Simulation summary

B3LYP+D3(BJ)-ATM predicts that a freestanding sheet of Al4TeSeS2 has a calculated E_g of 2.80 eV.
PET-MAD-S 1.6 (machine-learned potential) predicts that GaBPAs (P3m1) has a Voigt–Reuss–Hill shear modulus of 68.48 GPa, a Hill Young's modulus E_H of 166.5 GPa, an elastic stiffness coefficient c11 of 175.7 GPa, an elastic stiffness coefficient c12 of 42.17 GPa, an elastic stiffness coefficient c13 of 47.73 GPa and an elastic stiffness coefficient c33 of 268.1 GPa.
DFT-PBE gives Cd3HgSTe3 (Pm, monoclinic) a calculated E_g of 0.00 eV.
DFT-r2SCAN predicts that AuIn (Cmmm) has an average DOS within approximately ±0.2 eV of the Fermi level of 0.379 states/eV per atom and a mean magnitude of the group velocity on the Fermi surface of 9.613 10⁵ m/s.
MACE-MPA-0 (machine-learned potential) gives Mg2CdZnO4 (P4mm, tetragonal) (remark: without LO-TO splitting) a top zone-centre optical mode of 531 cm^-1.
DFT-r2SCAN gives CaWO3 (Pm-3m, cubic) (pressurized to 6 GPa) an average DOS within approximately ±0.2 eV of the Fermi level of 0.309 states/eV per atom.
rSCAN gives Ca2PH (P3m1, trigonal) a conduction-band effective mass of 1.14 m₀.
PET-OMAD-S (machine-learned potential) predicts that HfTi2Mo3N6 (P3m1) has an enthalpy of formation of -1.11 eV per atom.
rSCAN predicts that Mn2Fe3Pt4Ni3 (Amm2) (+3% uniaxial strain along [001]) has an average DOS within approximately ±0.4 eV of the Fermi level of 0.665 states/eV per atom, a spin polarisation of the electronic states near the Fermi level of -54.95 % and a largest local spin magnetic moment μ_spin of 3.766 μB.
DFT-r2SCAN gives NaHg2NiF7 (Imma) a net magnetization of 0.00 Bohr magnetons per atom.
DFT-PBE predicts that RuIr (R-3m, rhombohedral) has an average DOS within approximately ±0.2 eV of the Fermi level of 0.895 states/eV per atom and a mean magnitude of the group velocity on the Fermi surface of 7.166 10⁵ m/s.
DFT-r2SCAN predicts that zirconium ditelluride (ZrTe2) (Pa-3, cubic) (remark: doubtful: it includes the strain energy of another functional's geometry) has an energy relative to the 1T phase of 300.1 meV atom⁻¹.
MACE-MPA-0 (machine-learned potential) gives Cs2Na2OBr2 (I4/mmm) (remark: doubtful: it includes the strain energy of another functional's geometry) an enthalpy of formation of -1.41 eV per atom.
DFT-PBEsol predicts that a freestanding sheet of Sb2SeTe2 (+0.75% in-plane biaxial strain) (remark: doubtful) has an electron affinity (EA) of 4.79 eV.
As measured, Se (P3121) has a bulk modulus of 9.1 GPa (hexagonal, 298 K). r²SCAN+D3(BJ)-ATM predicts that selenium (Se) (P3121, trigonal) (remark: doubtful: it relaxed to a cell whose proportions differ from the given one's by over 8%) has a bulk modulus B of 18 GPa.
Experiment gives PtCu3 (Pm-3m) a formation enthalpy of -43.2 kJ/mol. DFT (LDA) gives PtCu3 (P4/mmm, tetragonal) an enthalpy of formation of -0.08 eV per atom.
SevenNet-l3i5 (machine-learned potential) predicts that Sc2GaN3 (P-3m1, trigonal) has an enthalpy of formation of -1.31 eV per atom.
PBE+D4 gives AgLi2Sb (Fm-3m) an enthalpy of formation of -0.40 eV per atom.
DFT-PBEsol predicts that Na2NiCl4 (I41/amd, tetragonal) (antiferromagnetic order between adjacent (001) planes) has a largest local spin magnetic moment μ_spin of 1.425 μB and an energy with respect to the ferromagnetically initialized state of 5.09 meV per Ni atom.
DFT-PBEsol predicts that Ag2YPS4 (C2/m, monoclinic) has an average distance from the Y site to its 6 nearest neighbors of 2.705 angstrom.
DFT-PBE predicts that PbTi2HfS6 (P4/mmm, tetragonal) has an enthalpy of formation of -0.74 eV per atom.
RPBE predicts that MgCd2ZnO4 (Pm, monoclinic) has a volume of 14.8 Å³/atom.
DFT-r2SCAN predicts that TaGeSi (P4mm) has an average DOS within approximately ±0.4 eV of the Fermi level of 0.261 states/eV per atom.
DFT (LDA) predicts that Sn2Ge2SSe3 (Pm, monoclinic) has a calculated E_g^dir of 0.472 eV.